Calculated properties

compound  symmetry  case  functional  average volume per atom [Å3/atom]  measured
Mg2La2Pd  I4/mmm  +3% biaxial strain in the (001) plane  DFT-LDA  25.9  -
Li₃LaSb₂  #164  -  DFT (PBEsol)  22.3  -
Nb₂NiSi₂  #71  -  optPBE-vdW  14.5  -
Mg2Pd3Si  R-3m  -  SG4  15.7  -
Ag₂Pd₃Sn₂  #160  -  WC  18.1  -
ordered Pd₂In₀.₅Ga₀.₅Al₂  #12  under 6 GPa  HSE06 hybrid DFT  16.1  -
GdFClI  #160  -  r²SCAN+D3(BJ)  25.2  -
HfV₂Rh₉  #164  +0.8% (0001) biaxial strain  r2SCAN meta-GGA  14.1  -
TaPd6Al  P4/mmm  -  AM05  14.5  -
TlAlPAs  #115  -  DFT-LDA  24.3  -
MnP-type PdSi  #62  -2% (001) biaxial strain  PET-OMAD-S (machine-learned potential)  14.3  unstrained PdSi (Pnma): volume = 14.65 Å³/atom (diffraction)
AgCu₃Al₂  #156  -  EAM (force field)  14.5  -